Within DFT-r2SCAN, tungsten tetraboride (P63/mmc) is found to have a phonon-limited basal-plane resistivity at 300 K of 29.73 μΩ·cm, a phonon-limited resistivity along the c axis at 300 K of 6.232 μΩ·cm, an electron-phonon coupling strength λ of 0.203 and an electron mean free path (EMFP) at 300 K of 28.02 nm.

Zr3In intermetallic (Pm-3n) was studied in DFT-PBEsol, where its lowest optical phonon frequency at Γ (imaginary shown as negative) equals 93.80 cm⁻¹, its electron-phonon coupling strength λ equals 0.543 and its electron mean free path (EMFP) at 300 K equals 3.083 nm.

cubic Laves phase NbCo2 was studied in PBEsol+DMFT, where its maximum dynamically screened moment of a d shell in the paramagnetic state equals 0.253 μ_B, its largest equal-time local magnetic moment of any d shell equals 1.754 μ_B and its effective mass enhancement equals 1.401.

W2Nb2CN (P3m1) was studied in DFT-r2SCAN, where its volume per atom equals 13 Å³ per atom.

Within DFT-PBEsol, SrCaZnS3 (strontium calcium zinc sulfide) (C2/c) is found to have a theoretical density of 3.694 g/cm^3, an average distance from each atom to its closest neighbor of 2.611 Å, an a-axis length of 6.920 Å, a unit-cell edge length b of 11.68 Å, a lattice parameter c of 6.900 Å and a ∠(a, c) of the conventional cell of 111.1 deg.

Within DFT-HSE06, Ba3Zr2PbO9 (barium zirconium lead oxide) (P-3m1) (-2.25% equibiaxial strain in (0001), other strain components zero) is found to have a calculated band gap E_g of 4.9 eV.

MnAgZnIn intermetallic (P4mm) was studied in DFT (LDA) (remark: doubtful), where its near-Fermi-level density of states (DOS, window half-width ≈ 0.2 eV) equals 0.500 states/eV per atom and its near-E_F spin polarization equals -41.52 %.

BaMgB2O5 (C2) (+1% biaxial strain in the (100) plane) was studied in SevenNet-0+D3(BJ) (machine-learned potential), where its lowest optical phonon frequency at Γ (imaginary shown as negative) equals 99.57 cm⁻¹.

HfAu5Al4 intermetallic (P4/mmm) was studied in LDA (VWN), where its near-Fermi-level density of states (DOS, window half-width ≈ 0.2 eV) equals 0.418 states/eV per atom.

InB4PAs4 (I-4) was studied in GW (G0W0@HSE06), where its calculated band gap E_g equals 2.0 eV.

Within DFT-PBEsol, CaMg2AsP (P3m1) (superlattice with a 1 + 1 repeat) is found to have a direction-averaged optical dielectric constant of 8.644, a mean κ_lat (T = 300 K) of 5.285 W m-1 K-1, a κ_L perpendicular to c at 300 K of 5.620 W m-1 K-1, a κ_L,c(300 K) of 4.616 W m-1 K-1, an average κ_L at 300 K (isotopically pure) of 5.356 W m-1 K-1 and a polarization-averaged long-wavelength refractive index of 2.940.

SrCaSb2O4Cl2 (Amm2) was studied in HISS+SOC, where its volume per atom equals 18 Å³ per atom.

Within DFT-r2SCAN, Ca4TeSe3 (Pm-3m) is found to have a ΔE_f of -2.2 eV per atom.

ZrMo5C6 (zirconium molybdenum carbide) (P4/mmm) was studied in DFT-PBEsol, where its C33 equals 715.4 GPa, its C44 equals 126.0 GPa, its polycrystalline Poisson's ratio ν (Hill average) equals 0.276, its speed of sound (longitudinal, polycrystalline) equals 8.176 km/s, its transverse elastic wave velocity in the polycrystal equals 4.548 km/s and its elastic Debye temperature θ_D equals 688.1 K.

Mg3HgSe4 (magnesium mercury selenide) (Pm-3m) was studied in PET-OMat-S (machine-learned potential), where its volume per atom equals 22 Å³ per atom.

BaSrPdGa intermetallic (R3m) (P = 6 GPa) was studied in DFT-PBEsol, where its near-Fermi-level density of states (DOS, window half-width ≈ 0.2 eV) equals 0.681 states/eV per atom and its mean Fermi speed equals 3.689 10⁵ m/s.

Within DFT-PBEsol, Sb4AlP4As (I-4m2) is found to have a near-Fermi-level density of states (DOS, window half-width ≈ 0.2 eV) of 0.356 states/eV per atom.

Ru2CoPtNi2Al6 (I4mm) was studied in DFT-r2SCAN, where its theoretical density equals 7.991 g/cm^3, its average distance from each atom to its closest neighbor equals 2.524 Å, its a-axis length equals 4.220 Å, its lattice parameter c equals 17.16 Å, its average distance from Pt to its 14 nearest neighbors equals 2.740 Å and its average distance from Co to its 14 nearest neighbors equals 2.737 Å.

Zr4NiCu intermetallic (I422) was studied in EAM (force field), where its lowest optical phonon frequency at Γ (imaginary shown as negative) equals 94.05 cm⁻¹.

Within DFT-PBEsol, Al4HfTiO10 (Amm2) is found to have a volume per atom of 11 Å³ per atom.

Sc3NiZn2 (P4/mmm) was studied in DFT-PBEsol (remark: without LO-TO splitting), where its highest Γ-point phonon frequency equals 256 cm⁻¹.

monoclinic wolframite-type copper tungstate ((010) in-plane biaxial strain of +1%) was studied in DFT-HSE06 (remark: not the ground state), where its volume per atom equals 11 Å³ per atom. In experiments on unstrained CuWO4 (P-1), the volume is 11.10 Å³/atom (diffraction).

Within DFT-r2SCAN, Na2HfCl2Br4 (C2/m) (remark: doubtful: two programs disagree under PBEsol) is found to have a volume per atom of 30 Å³ per atom.

CdZn2Se3 (P31m) was studied in r²SCAN+D3(BJ), where its ΔE_f equals -0.8 eV per atom.